Simulation summary

2H-ZnS, -1.2% uniaxial strain along [11-20] / DFT (PBEsol) / volume 19.2 Å³ per atom [measured: unstrained ZnS (P63mc): volume = 19.81 Å³/atom (diffraction)]
BiNbSe4 in P-6m2 / PBE+D3(BJ) / volume 23.9 Å³ per atom
GeSi4C5 in R3m / DFT (PBE) / volume 10.8 Å³ per atom
KMoS2 in P-1, -1% uniaxial strain along [100] / SevenNet-l3i5 (machine-learned potential) / volume 19.8 Å³ per atom